Relaxed structures from a DFT study of Se on C's site in C (Fd-3m)

They can include metastable forms and reference structures, such as a clean host or a free molecule. Learned potentials proposed many of the starting structures, and made any amorphous part.

A periodic cell (C127Se, net moment 2 μB), relaxed in HSE06:
128
Lattice="7.1195 -7.1195 0 7.1195 0 7.1195 0 -7.1195 7.1195" pbc="T T T"
C 4.86 -3.964 1.345
C 3.125 -2.236 1.332
C 1.474 -0.552 1.438
C 6.525 -5.548 1.562
C 7.575 -8.47 2.244
C 3.988 -4.882 2.235
C 2.22 -3.116 2.228
C 5.747 -6.63 2.282
C 6.679 -7.546 3.119
C 8.452 -5.773 3.131
C 3.106 -4 3.118
C 1.332 -2.235 3.13
C 4.887 -2.217 3.113
C 3.123 -0.437 3.129
C 4.861 -5.77 3.152
C 6.674 -3.963 3.154
C 7.562 -10.231 4.007
C 9.338 -8.452 4.011
C 5.786 -8.446 4.006
C 3.996 -6.667 4.014
C 7.564 -6.665 4.013
C 2.219 -4.89 4.003
C 5.774 -4.882 4.024
C 3.997 -3.111 4.007
C 6.676 -9.338 4.898
C 4.896 -7.559 4.897
C 8.454 -7.559 4.9
C 3.122 -5.785 4.886
C 6.672 -5.778 4.902
C 10.237 -5.782 4.9
C 1.332 -3.988 4.884
C 4.887 -4.005 4.901
C 8.455 -4.003 4.897
C 6.674 -2.259 4.86
C 3.106 -2.222 4.896
C 4.861 -0.452 4.862
C 7.574 -11.991 5.77
C 5.786 -10.229 5.79
C 9.339 -10.226 5.786
C 4.008 -8.451 5.785
C 11.107 -8.459 5.779
C 7.563 -8.448 5.788
C 2.251 -6.667 5.766
C 5.783 -6.67 5.788
C 9.343 -6.671 5.788
C 4.002 -4.892 5.788
C 7.563 -4.893 5.788
C 5.774 -3.129 5.778
C 6.526 -0.673 6.451
C 1.47 -5.673 6.578
C 6.678 -11.114 6.691
C 4.896 -9.34 6.678
C 8.454 -9.336 6.679
C 3.125 -7.561 6.677
C 6.675 -7.559 6.677
C 10.232 -7.562 6.676
C 4.896 -5.781 6.677
C 8.455 -5.782 6.677
C 12.02 -5.793 6.689
C 3.124 -3.987 6.682
C 6.672 -4.008 6.674
C 10.238 -4.005 6.678
C 4.86 -2.258 6.668
C 8.454 -2.239 6.668
C 12.865 -8.509 7.528
Se 7.376 -13.79 7.566
C 5.745 -11.952 7.605
C 9.373 -11.985 7.564
C 3.996 -10.225 7.57
C 7.564 -10.221 7.573
C 11.115 -10.237 7.563
C 2.254 -8.477 7.57
C 5.783 -8.448 7.567
C 9.344 -8.448 7.567
C 4.007 -6.671 7.567
C 7.563 -6.671 7.567
C 11.12 -6.671 7.567
C 5.783 -4.893 7.566
C 9.343 -4.893 7.566
C 7.564 -3.12 7.561
C 12.021 -7.548 8.444
C 6.679 -2.228 8.442
C 8.454 -11.102 8.466
C 6.672 -9.334 8.46
C 10.238 -9.337 8.456
C 4.896 -7.561 8.456
C 8.455 -7.56 8.456
C 3.125 -5.781 8.456
C 6.675 -5.782 8.456
C 10.233 -5.78 8.458
C 4.895 -4.002 8.455
C 8.454 -4.006 8.454
C 11.127 -12.01 9.348
C 9.348 -10.222 9.349
C 12.906 -10.232 9.343
C 4.003 -8.45 9.345
C 7.563 -8.449 9.346
C 11.13 -8.445 9.342
C 5.783 -6.672 9.345
C 9.343 -6.671 9.345
C 7.563 -4.894 9.345
C 9.372 -13.796 9.368
C 7.552 -11.938 9.416
C 5.773 -10.213 9.355
C 10.239 -11.119 10.238
C 8.455 -9.338 10.236
C 12.02 -9.337 10.232
C 6.672 -7.564 10.231
C 10.237 -7.559 10.234
C 4.896 -5.783 10.237
C 8.454 -5.783 10.233
C 6.676 -4.003 10.235
C 11.115 -13.794 11.12
C 9.347 -12.009 11.132
C 12.905 -12.014 11.127
C 7.559 -10.231 11.127
C 11.129 -10.23 11.126
C 5.774 -8.46 11.11
C 9.347 -8.453 11.121
C 7.564 -6.677 11.12
C 12.02 -11.124 12.02
C 10.239 -9.342 12.015
C 8.453 -7.569 12.002
C 6.679 -5.796 12.013
C 7.552 -8.523 12.837
C 12.866 -13.831 12.852
C 11.13 -12.016 12.911
C 9.348 -10.239 12.904

A periodic cell (C127Se), relaxed in HSE06 with forces of up to 0.20 eV/Å left:
128
Lattice="7.1195 -7.1195 0 7.1195 0 7.1195 0 -7.1195 7.1195" pbc="T T T"
C 3.11 -2.226 1.334
C 4.87 -3.961 1.354
C 1.398 -0.528 1.425
C 6.562 -5.501 1.617
C 3.994 -4.879 2.239
C 2.214 -3.114 2.228
C 7.555 -8.475 2.251
C 5.763 -6.608 2.293
C 6.676 -7.542 3.134
C 8.456 -5.761 3.146
C 3.104 -3.998 3.119
C 1.323 -2.234 3.13
C 4.884 -2.215 3.111
C 3.11 -0.438 3.123
C 4.87 -5.764 3.157
C 6.681 -3.946 3.172
C 7.557 -10.231 4.007
C 9.334 -8.452 4.011
C 5.783 -8.444 4.012
C 3.995 -6.664 4.018
C 7.565 -6.661 4.023
C 2.214 -4.89 4.003
C 5.776 -4.875 4.032
C 3.995 -3.111 4.007
C 6.681 -2.276 4.842
C 6.673 -9.337 4.901
C 4.89 -7.557 4.902
C 8.456 -7.557 4.905
C 3.11 -5.784 4.891
C 6.673 -5.775 4.909
C 10.249 -5.785 4.906
C 1.323 -3.988 4.884
C 4.884 -4.007 4.903
C 8.463 -4.005 4.901
C 3.104 -2.224 4.895
C 4.87 -0.458 4.857
C 7.554 -11.987 5.763
C 5.783 -10.225 5.794
C 9.334 -10.227 5.786
C 11.114 -8.463 5.774
C 3.999 -8.449 5.788
C 7.562 -8.447 5.791
C 2.224 -6.673 5.766
C 5.78 -6.669 5.792
C 9.352 -6.672 5.792
C 3.993 -4.894 5.79
C 7.568 -4.894 5.79
C 5.776 -3.136 5.771
C 6.562 -0.721 6.397
C 1.397 -5.694 6.589
C 6.676 -11.103 6.696
C 4.89 -9.335 6.681
C 8.456 -9.333 6.68
C 3.105 -7.56 6.678
C 6.673 -7.558 6.68
C 10.247 -7.562 6.676
C 4.888 -5.783 6.679
C 8.461 -5.783 6.679
C 12.057 -5.804 6.7
C 3.11 -3.996 6.68
C 6.673 -4.013 6.671
C 10.249 -4.01 6.681
C 4.87 -2.261 6.66
C 8.456 -2.25 6.657
C 12.882 -8.518 7.503
Se 7.344 -13.792 7.568
C 9.343 -11.99 7.569
C 5.762 -11.943 7.63
C 3.994 -10.22 7.574
C 7.565 -10.214 7.577
C 11.114 -10.242 7.56
C 2.224 -8.471 7.565
C 5.78 -8.446 7.568
C 9.352 -8.445 7.566
C 3.994 -6.671 7.567
C 7.566 -6.671 7.567
C 11.145 -6.671 7.567
C 5.78 -4.896 7.565
C 9.352 -4.897 7.568
C 7.565 -3.127 7.557
C 12.058 -7.538 8.434
C 6.676 -2.238 8.438
C 8.456 -11.092 8.476
C 6.673 -9.329 8.463
C 10.249 -9.332 8.452
C 4.888 -7.559 8.454
C 8.461 -7.559 8.454
C 3.105 -5.782 8.455
C 6.673 -5.784 8.454
C 10.248 -5.78 8.458
C 4.89 -4.007 8.453
C 8.456 -4.009 8.453
C 11.118 -12.012 9.345
C 9.357 -10.215 9.348
C 12.902 -10.236 9.339
C 3.993 -8.447 9.343
C 7.568 -8.447 9.343
C 11.15 -8.44 9.336
C 5.78 -6.673 9.341
C 9.352 -6.67 9.341
C 7.562 -4.895 9.342
C 9.344 -13.788 9.367
C 7.565 -11.909 9.448
C 5.776 -10.206 9.363
C 10.241 -11.117 10.24
C 8.463 -9.337 10.233
C 12.025 -9.336 10.232
C 6.673 -7.567 10.224
C 10.249 -7.556 10.228
C 4.89 -5.785 10.231
C 8.456 -5.785 10.228
C 6.673 -4.005 10.232
C 11.114 -13.797 11.116
C 9.357 -12.009 11.142
C 12.902 -12.017 11.121
C 7.567 -10.231 11.127
C 11.134 -10.23 11.126
C 5.776 -8.467 11.101
C 9.357 -8.453 11.111
C 7.565 -6.681 11.11
C 12.025 -11.125 12.021
C 10.241 -9.344 12.013
C 8.456 -7.58 11.987
C 6.676 -5.8 11.999
C 12.882 -13.853 12.84
C 7.565 -8.552 12.805
C 11.15 -12.021 12.917
C 9.357 -10.247 12.905

A periodic cell (C127Se, charge +2), relaxed in DD-RSH-CAM with forces of up to 0.11 eV/Å left:
128
Lattice="7.1195 -7.1195 0 7.1195 0 7.1195 0 -7.1195 7.1195" pbc="T T T"
C 4.875 -3.984 1.336
C 3.137 -2.245 1.338
C 6.541 -5.654 1.466
C 1.469 -0.581 1.472
C 3.995 -4.892 2.225
C 2.226 -3.124 2.226
C 7.563 -8.496 2.266
C 5.742 -6.674 2.265
C 6.675 -7.564 3.131
C 4.875 -5.781 3.134
C 8.454 -5.785 3.129
C 3.116 -4.005 3.113
C 6.673 -3.984 3.134
C 1.34 -2.245 3.135
C 4.897 -2.224 3.114
C 3.137 -0.449 3.135
C 7.561 -10.234 4.004
C 5.78 -8.457 4.009
C 9.346 -8.456 4.014
C 4.004 -6.676 4.003
C 7.563 -6.674 4.015
C 2.226 -4.892 3.994
C 5.782 -4.892 4.013
C 4.005 -3.114 4.004
C 6.676 -9.342 4.895
C 4.896 -7.563 4.896
C 8.456 -7.565 4.9
C 3.137 -5.78 4.872
C 6.674 -5.783 4.9
C 10.232 -5.785 4.895
C 1.34 -3.983 4.872
C 4.897 -4.004 4.894
C 8.454 -4.006 4.896
C 3.116 -2.224 4.895
C 6.673 -2.245 4.873
C 4.875 -0.447 4.873
C 7.564 -11.972 5.742
C 2.265 -6.67 5.741
C 5.78 -10.228 5.78
C 9.346 -10.224 5.781
C 4.007 -8.456 5.782
C 7.562 -8.452 5.786
C 11.115 -8.455 5.782
C 5.785 -6.675 5.786
C 9.341 -6.673 5.786
C 4.013 -4.892 5.781
C 7.564 -4.896 5.786
C 5.782 -3.123 5.782
C 1.47 -5.647 6.536
C 6.54 -0.575 6.542
C 6.675 -11.107 6.673
C 4.897 -9.342 6.675
C 8.456 -9.338 6.673
C 3.13 -7.563 6.675
C 6.676 -7.563 6.675
C 10.229 -7.565 6.673
C 4.901 -5.783 6.673
C 8.454 -5.785 6.675
C 11.998 -5.783 6.673
C 3.137 -3.983 6.67
C 6.674 -4.01 6.673
C 10.233 -4.006 6.675
C 4.875 -2.245 6.671
C 8.454 -2.239 6.675
Se 7.568 -13.793 7.563
C 5.743 -11.974 7.564
C 9.385 -11.972 7.559
C 4.003 -10.234 7.563
C 7.563 -10.224 7.563
C 11.123 -10.233 7.565
C 2.265 -8.496 7.568
C 5.785 -8.452 7.563
C 9.341 -8.452 7.564
C 12.861 -8.494 7.563
C 4.014 -6.674 7.563
C 7.563 -6.674 7.564
C 11.112 -6.674 7.563
C 5.785 -4.896 7.564
C 9.341 -4.896 7.563
C 7.563 -3.125 7.564
C 8.454 -11.109 8.452
C 6.674 -9.339 8.453
C 10.232 -9.342 8.453
C 4.901 -7.564 8.454
C 8.454 -7.563 8.453
C 11.998 -7.564 8.454
C 3.131 -5.785 8.452
C 6.676 -5.785 8.453
C 10.23 -5.783 8.454
C 4.897 -4.006 8.453
C 8.456 -4.01 8.454
C 6.675 -2.241 8.454
C 11.127 -12.011 9.345
C 5.782 -10.225 9.345
C 9.345 -10.229 9.346
C 12.899 -10.239 9.346
C 4.014 -8.456 9.346
C 7.563 -8.452 9.341
C 11.117 -8.457 9.346
C 5.785 -6.673 9.341
C 9.341 -6.674 9.341
C 7.562 -4.896 9.342
C 9.384 -13.797 9.386
C 7.56 -11.973 9.384
C 10.234 -11.124 10.234
C 8.454 -9.342 10.231
C 12.013 -9.345 10.234
C 6.675 -7.564 10.228
C 10.232 -7.563 10.232
C 4.896 -5.785 10.231
C 8.456 -5.783 10.228
C 6.676 -4.006 10.231
C 11.123 -13.792 11.123
C 9.344 -12.012 11.128
C 12.899 -12.011 11.118
C 7.564 -10.234 11.123
C 11.121 -10.234 11.123
C 5.782 -8.455 11.114
C 9.345 -8.456 11.119
C 7.563 -6.673 11.113
C 12.013 -11.123 12.013
C 10.234 -9.344 12.013
C 8.454 -7.563 11.997
C 6.675 -5.783 11.997
C 12.862 -13.793 12.863
C 11.117 -12.011 12.9
C 9.345 -10.238 12.901
C 7.56 -8.494 12.862

A periodic cell (C127Se, charge +1, net moment 1 μB), relaxed in DD-RSH-CAM with forces of up to 0.10 eV/Å left:
128
Lattice="7.1195 -7.1195 0 7.1195 0 7.1195 0 -7.1195 7.1195" pbc="T T T"
C 4.871 -3.973 1.339
C 3.13 -2.242 1.334
C 6.547 -5.555 1.531
C 1.471 -0.572 1.461
C 3.994 -4.887 2.23
C 2.223 -3.122 2.226
C 7.572 -8.49 2.261
C 5.753 -6.637 2.271
C 6.68 -7.551 3.125
C 4.871 -5.772 3.145
C 8.455 -5.774 3.134
C 3.111 -4.004 3.115
C 1.336 -2.246 3.136
C 4.892 -2.22 3.111
C 3.129 -0.444 3.132
C 6.678 -3.966 3.151
C 7.56 -10.235 4.006
C 9.342 -8.456 4.012
C 5.783 -8.448 4.005
C 3.997 -6.67 4.009
C 7.565 -6.668 4.015
C 2.22 -4.893 3.999
C 5.779 -4.884 4.02
C 4 -3.114 4.004
C 6.675 -9.338 4.895
C 4.895 -7.559 4.895
C 8.457 -7.561 4.9
C 3.12 -5.784 4.884
C 6.674 -5.779 4.9
C 10.24 -5.784 4.897
C 1.33 -3.99 4.88
C 4.89 -4.006 4.897
C 8.457 -4.005 4.895
C 6.677 -2.26 4.856
C 3.111 -2.225 4.894
C 4.872 -0.45 4.864
C 7.556 -11.983 5.754
C 5.781 -10.225 5.782
C 9.339 -10.228 5.783
C 4.005 -8.453 5.781
C 11.114 -8.459 5.777
C 7.563 -8.449 5.785
C 2.238 -6.675 5.758
C 5.784 -6.672 5.786
C 9.346 -6.672 5.786
C 4.001 -4.895 5.785
C 7.565 -4.895 5.785
C 5.779 -3.129 5.775
C 6.553 -0.638 6.451
C 1.415 -5.684 6.574
C 6.673 -11.103 6.678
C 4.894 -9.338 6.674
C 8.456 -9.336 6.674
C 3.121 -7.563 6.675
C 6.675 -7.56 6.674
C 10.237 -7.563 6.672
C 4.895 -5.784 6.673
C 8.457 -5.784 6.674
C 12.023 -5.791 6.681
C 3.119 -3.994 6.674
C 6.674 -4.011 6.67
C 10.24 -4.007 6.674
C 4.871 -2.255 6.663
C 8.457 -2.245 6.664
C 12.872 -8.501 7.528
Se 7.457 -13.84 7.608
C 5.751 -11.954 7.587
C 9.357 -11.987 7.565
C 4.001 -10.229 7.565
C 7.563 -10.218 7.566
C 11.117 -10.239 7.56
C 2.258 -8.49 7.567
C 5.783 -8.449 7.562
C 9.345 -8.448 7.562
C 4.006 -6.673 7.563
C 7.564 -6.672 7.562
C 11.126 -6.671 7.561
C 5.783 -4.896 7.562
C 9.346 -4.896 7.562
C 7.566 -3.126 7.557
C 10.24 -9.337 8.45
C 12.026 -7.549 8.439
C 4.895 -4.005 8.45
C 6.68 -2.236 8.442
C 8.453 -11.099 8.461
C 6.673 -9.334 8.455
C 4.896 -7.562 8.452
C 8.457 -7.561 8.451
C 3.12 -5.784 8.453
C 6.675 -5.784 8.45
C 10.236 -5.781 8.453
C 8.457 -4.009 8.451
C 11.124 -12.01 9.343
C 9.35 -10.222 9.344
C 12.903 -10.234 9.339
C 4.007 -8.454 9.344
C 7.565 -8.449 9.34
C 11.133 -8.447 9.337
C 5.783 -6.673 9.338
C 9.345 -6.672 9.339
C 7.563 -4.896 9.339
C 9.376 -13.796 9.379
C 7.559 -11.937 9.408
C 5.78 -10.216 9.351
C 10.238 -11.119 10.233
C 8.457 -9.34 10.229
C 12.02 -9.338 10.228
C 6.673 -7.564 10.224
C 10.24 -7.559 10.227
C 4.894 -5.784 10.228
C 8.455 -5.783 10.226
C 6.676 -4.005 10.228
C 11.12 -13.794 11.119
C 9.351 -12.009 11.131
C 12.901 -12.011 11.115
C 7.563 -10.232 11.123
C 11.128 -10.23 11.12
C 5.78 -8.46 11.107
C 9.35 -8.454 11.112
C 7.563 -6.676 11.108
C 12.019 -11.122 12.012
C 10.238 -9.343 12.009
C 8.454 -7.571 11.989
C 6.674 -5.788 11.993
C 12.872 -13.815 12.845
C 7.56 -8.519 12.827
C 11.132 -12.014 12.904
C 9.35 -10.242 12.899

A periodic cell (C127Se, charge -1, net moment 1 μB), relaxed in DD-RSH-CAM:
128
Lattice="7.1195 -7.1195 0 7.1195 0 7.1195 0 -7.1195 7.1195" pbc="T T T"
C 3.115 -2.229 1.329
C 4.863 -3.957 1.353
C 1.443 -0.534 1.422
C 6.533 -5.494 1.616
C 7.567 -8.463 2.237
C 3.99 -4.877 2.24
C 2.216 -3.113 2.228
C 5.756 -6.604 2.292
C 6.68 -7.537 3.119
C 8.455 -5.765 3.137
C 3.103 -3.999 3.119
C 1.326 -2.232 3.127
C 4.886 -2.215 3.111
C 3.113 -0.434 3.122
C 4.863 -5.762 3.16
C 6.682 -3.951 3.166
C 7.56 -10.231 4.007
C 9.335 -8.451 4.008
C 5.787 -8.443 4.006
C 3.994 -6.662 4.019
C 7.565 -6.66 4.015
C 2.215 -4.891 4.006
C 5.773 -4.874 4.029
C 3.995 -3.111 4.007
C 6.681 -2.271 4.848
C 6.676 -9.337 4.899
C 4.895 -7.557 4.899
C 8.455 -7.557 4.901
C 3.112 -5.788 4.893
C 6.673 -5.775 4.904
C 10.246 -5.784 4.903
C 1.326 -3.991 4.888
C 4.886 -4.007 4.903
C 8.46 -4.004 4.898
C 3.103 -2.223 4.895
C 4.863 -0.459 4.854
C 7.564 -11.999 5.778
C 5.787 -10.229 5.794
C 9.335 -10.229 5.787
C 4.005 -8.45 5.787
C 11.11 -8.464 5.774
C 7.564 -8.447 5.79
C 2.234 -6.669 5.774
C 5.783 -6.668 5.79
C 9.35 -6.672 5.79
C 3.996 -4.894 5.79
C 7.565 -4.893 5.788
C 5.773 -3.134 5.771
C 6.534 -0.725 6.395
C 1.434 -5.694 6.597
C 6.678 -11.114 6.7
C 4.894 -9.338 6.68
C 8.456 -9.336 6.681
C 3.116 -7.561 6.678
C 6.675 -7.558 6.679
C 10.243 -7.562 6.675
C 4.892 -5.782 6.678
C 8.46 -5.782 6.677
C 12.049 -5.804 6.7
C 3.114 -3.995 6.685
C 6.673 -4.009 6.67
C 10.247 -4.009 6.679
C 4.863 -2.265 6.66
C 8.456 -2.245 6.66
C 12.875 -8.517 7.502
Se 7.283 -13.793 7.57
C 9.355 -11.995 7.566
C 5.755 -11.943 7.631
C 3.995 -10.221 7.574
C 7.565 -10.22 7.577
C 11.114 -10.241 7.559
C 2.238 -8.468 7.57
C 5.783 -8.447 7.569
C 9.35 -8.447 7.566
C 4 -6.671 7.567
C 7.567 -6.671 7.567
C 11.136 -6.671 7.567
C 5.783 -4.894 7.564
C 9.35 -4.895 7.567
C 7.565 -3.121 7.556
C 12.049 -7.537 8.433
C 6.679 -2.227 8.433
C 8.456 -11.097 8.474
C 6.673 -9.332 8.463
C 10.247 -9.333 8.454
C 4.893 -7.56 8.455
C 8.46 -7.56 8.456
C 3.116 -5.782 8.456
C 6.675 -5.783 8.455
C 10.243 -5.779 8.458
C 4.894 -4.004 8.453
C 8.456 -4.006 8.453
C 11.124 -12.011 9.347
C 9.354 -10.217 9.348
C 12.907 -10.232 9.339
C 3.996 -8.448 9.343
C 7.565 -8.449 9.345
C 11.145 -8.439 9.336
C 5.783 -6.674 9.344
C 9.35 -6.669 9.343
C 7.564 -4.895 9.343
C 9.356 -13.794 9.36
C 7.556 -11.918 9.436
C 5.773 -10.207 9.363
C 10.242 -11.117 10.239
C 8.46 -9.338 10.235
C 12.026 -9.335 10.23
C 6.673 -7.567 10.229
C 10.246 -7.557 10.23
C 4.895 -5.785 10.234
C 8.455 -5.785 10.233
C 6.676 -4.005 10.233
C 11.114 -13.798 11.115
C 9.354 -12.009 11.137
C 12.907 -12.018 11.127
C 7.561 -10.231 11.127
C 11.135 -10.23 11.126
C 5.773 -8.467 11.104
C 9.354 -8.452 11.115
C 7.565 -6.681 11.118
C 12.025 -11.126 12.022
C 10.242 -9.344 12.014
C 8.455 -7.578 11.996
C 6.679 -5.804 12.013
C 12.875 -13.856 12.841
C 7.556 -8.542 12.816
C 11.144 -12.022 12.917
C 9.354 -10.244 12.905

A periodic cell (C127Se, charge -2), relaxed in DD-RSH-CAM with forces of up to 0.11 eV/Å left:
128
Lattice="7.1195 -7.1195 0 7.1195 0 7.1195 0 -7.1195 7.1195" pbc="T T T"
C 4.861 -3.959 1.348
C 3.123 -2.236 1.322
C 1.48 -0.55 1.42
C 6.519 -5.491 1.612
C 7.577 -8.458 2.224
C 3.991 -4.88 2.236
C 2.222 -3.118 2.224
C 5.758 -6.605 2.284
C 6.686 -7.536 3.101
C 8.455 -5.769 3.126
C 3.105 -4.003 3.115
C 1.335 -2.235 3.121
C 4.891 -2.219 3.108
C 3.118 -0.436 3.118
C 4.86 -5.763 3.156
C 6.682 -3.956 3.159
C 7.568 -10.234 4.004
C 9.339 -8.455 4.004
C 5.793 -8.444 3.999
C 3.997 -6.664 4.016
C 7.568 -6.663 4.005
C 2.219 -4.893 4.005
C 5.773 -4.877 4.024
C 3.998 -3.114 4.004
C 6.683 -2.272 4.849
C 6.679 -9.341 4.894
C 4.899 -7.56 4.893
C 8.458 -7.56 4.894
C 3.116 -5.793 4.893
C 6.676 -5.778 4.897
C 10.248 -5.786 4.898
C 1.334 -3.994 4.887
C 4.891 -4.009 4.9
C 8.461 -4.008 4.893
C 3.105 -2.225 4.893
C 4.86 -0.464 4.851
C 7.572 -12.011 5.785
C 5.793 -10.233 5.791
C 9.34 -10.231 5.783
C 4.011 -8.453 5.783
C 7.568 -8.452 5.784
C 11.111 -8.467 5.771
C 2.245 -6.667 5.777
C 5.788 -6.67 5.784
C 9.352 -6.675 5.783
C 4.001 -4.894 5.787
C 7.567 -4.896 5.783
C 5.774 -3.136 5.769
C 6.522 -0.734 6.394
C 1.461 -5.692 6.6
C 6.683 -11.125 6.699
C 4.899 -9.343 6.676
C 8.458 -9.34 6.677
C 3.124 -7.563 6.677
C 6.679 -7.562 6.674
C 10.243 -7.564 6.672
C 4.898 -5.784 6.674
C 8.463 -5.785 6.673
C 12.045 -5.807 6.695
C 3.12 -3.996 6.685
C 6.676 -4.011 6.668
C 10.248 -4.011 6.675
C 4.862 -2.268 6.659
C 8.459 -2.247 6.657
C 12.879 -8.518 7.501
Se 7.264 -13.79 7.563
C 9.367 -11.999 7.561
C 5.757 -11.949 7.625
C 3.999 -10.226 7.571
C 7.567 -10.225 7.574
C 11.118 -10.243 7.556
C 2.252 -8.472 7.571
C 5.788 -8.452 7.566
C 9.352 -8.452 7.563
C 4.005 -6.675 7.564
C 7.568 -6.674 7.563
C 11.132 -6.673 7.563
C 5.787 -4.896 7.561
C 9.352 -4.896 7.564
C 7.568 -3.122 7.553
C 12.046 -7.539 8.43
C 8.459 -4.008 8.45
C 6.686 -2.221 8.428
C 8.457 -11.1 8.47
C 6.676 -9.337 8.459
C 10.248 -9.336 8.451
C 4.899 -7.565 8.454
C 8.462 -7.562 8.453
C 3.124 -5.787 8.451
C 6.679 -5.786 8.453
C 10.243 -5.783 8.454
C 4.9 -4.005 8.451
C 11.13 -12.015 9.344
C 9.354 -10.221 9.345
C 12.913 -10.233 9.335
C 4.002 -8.455 9.341
C 7.567 -8.451 9.343
C 11.143 -8.441 9.333
C 5.788 -6.678 9.342
C 9.352 -6.673 9.343
C 7.568 -4.896 9.343
C 9.368 -13.806 9.352
C 7.551 -11.925 9.427
C 5.773 -10.211 9.359
C 10.244 -11.122 10.234
C 8.461 -9.341 10.233
C 12.03 -9.338 10.227
C 6.676 -7.57 10.23
C 10.248 -7.561 10.229
C 4.899 -5.788 10.234
C 8.457 -5.787 10.233
C 6.679 -4.006 10.233
C 11.118 -13.802 11.113
C 9.353 -12.014 11.129
C 12.912 -12.023 11.127
C 7.56 -10.234 11.123
C 11.137 -10.233 11.123
C 5.773 -8.471 11.103
C 9.353 -8.454 11.115
C 7.567 -6.685 11.121
C 12.029 -11.129 12.018
C 10.244 -9.345 12.012
C 8.455 -7.579 12
C 6.685 -5.811 12.024
C 12.877 -13.861 12.843
C 7.551 -8.542 12.821
C 11.142 -12.025 12.912
C 9.354 -10.247 12.901

A periodic cell (C127Se, net moment 2 μB), relaxed in DD-RSH-CAM:
128
Lattice="7.1195 -7.1195 0 7.1195 0 7.1195 0 -7.1195 7.1195" pbc="T T T"
C 4.861 -3.965 1.345
C 3.124 -2.236 1.332
C 1.472 -0.551 1.437
C 6.529 -5.551 1.559
C 7.575 -8.47 2.244
C 3.988 -4.882 2.235
C 2.219 -3.116 2.228
C 5.748 -6.63 2.281
C 6.68 -7.546 3.12
C 8.452 -5.773 3.131
C 3.106 -4 3.118
C 1.332 -2.235 3.13
C 4.888 -2.217 3.113
C 3.122 -0.437 3.129
C 4.862 -5.77 3.151
C 6.674 -3.963 3.154
C 7.562 -10.231 4.007
C 9.338 -8.452 4.011
C 5.786 -8.447 4.006
C 3.996 -6.666 4.013
C 7.563 -6.665 4.014
C 2.219 -4.89 4.003
C 5.774 -4.882 4.024
C 3.997 -3.111 4.007
C 6.676 -9.338 4.898
C 4.896 -7.559 4.897
C 8.454 -7.559 4.9
C 3.122 -5.785 4.886
C 6.672 -5.778 4.902
C 10.237 -5.783 4.9
C 1.332 -3.987 4.884
C 4.888 -4.005 4.901
C 8.455 -4.003 4.898
C 6.674 -2.259 4.86
C 3.106 -2.222 4.896
C 4.862 -0.452 4.862
C 7.573 -11.991 5.77
C 5.786 -10.229 5.79
C 9.339 -10.226 5.786
C 4.007 -8.451 5.786
C 11.107 -8.459 5.779
C 7.563 -8.448 5.788
C 2.251 -6.666 5.766
C 5.783 -6.67 5.788
C 9.343 -6.671 5.788
C 4.002 -4.891 5.788
C 7.562 -4.893 5.788
C 5.774 -3.129 5.779
C 6.529 -0.671 6.454
C 1.468 -5.673 6.578
C 6.678 -11.113 6.691
C 4.895 -9.34 6.678
C 8.454 -9.336 6.679
C 3.125 -7.561 6.678
C 6.675 -7.559 6.677
C 10.233 -7.562 6.676
C 4.896 -5.781 6.677
C 8.455 -5.782 6.677
C 12.021 -5.794 6.69
C 3.124 -3.987 6.682
C 6.672 -4.008 6.674
C 10.238 -4.005 6.678
C 4.861 -2.257 6.669
C 8.454 -2.24 6.668
C 12.866 -8.508 7.528
Se 7.379 -13.79 7.566
C 5.746 -11.953 7.605
C 9.372 -11.985 7.564
C 3.996 -10.225 7.57
C 7.563 -10.221 7.573
C 11.116 -10.236 7.563
C 2.254 -8.477 7.571
C 5.783 -8.448 7.567
C 9.343 -8.448 7.567
C 4.007 -6.671 7.567
C 7.563 -6.671 7.567
C 11.12 -6.671 7.567
C 5.783 -4.893 7.566
C 9.343 -4.894 7.566
C 7.564 -3.121 7.561
C 12.021 -7.548 8.444
C 6.679 -2.228 8.442
C 8.453 -11.102 8.466
C 6.672 -9.334 8.46
C 10.238 -9.337 8.455
C 4.896 -7.561 8.456
C 8.455 -7.56 8.456
C 3.125 -5.781 8.456
C 6.675 -5.782 8.456
C 10.233 -5.78 8.457
C 4.895 -4.002 8.455
C 8.454 -4.006 8.455
C 11.127 -12.01 9.348
C 9.347 -10.222 9.349
C 12.905 -10.232 9.343
C 4.003 -8.45 9.345
C 7.562 -8.449 9.345
C 11.13 -8.445 9.342
C 5.783 -6.672 9.345
C 9.343 -6.671 9.345
C 7.563 -4.894 9.345
C 9.371 -13.796 9.368
C 7.551 -11.938 9.416
C 5.774 -10.213 9.355
C 10.238 -11.119 10.238
C 8.455 -9.338 10.236
C 12.02 -9.337 10.232
C 6.672 -7.564 10.231
C 10.237 -7.559 10.234
C 4.896 -5.783 10.236
C 8.454 -5.783 10.233
C 6.676 -4.003 10.235
C 11.115 -13.795 11.12
C 9.347 -12.009 11.132
C 12.905 -12.015 11.127
C 7.558 -10.231 11.127
C 11.129 -10.23 11.126
C 5.774 -8.46 11.11
C 9.347 -8.452 11.121
C 7.563 -6.677 11.119
C 12.02 -11.124 12.02
C 10.238 -9.342 12.015
C 8.452 -7.569 12.002
C 6.679 -5.796 12.013
C 7.551 -8.523 12.837
C 12.867 -13.831 12.852
C 11.13 -12.016 12.911
C 9.347 -10.239 12.904
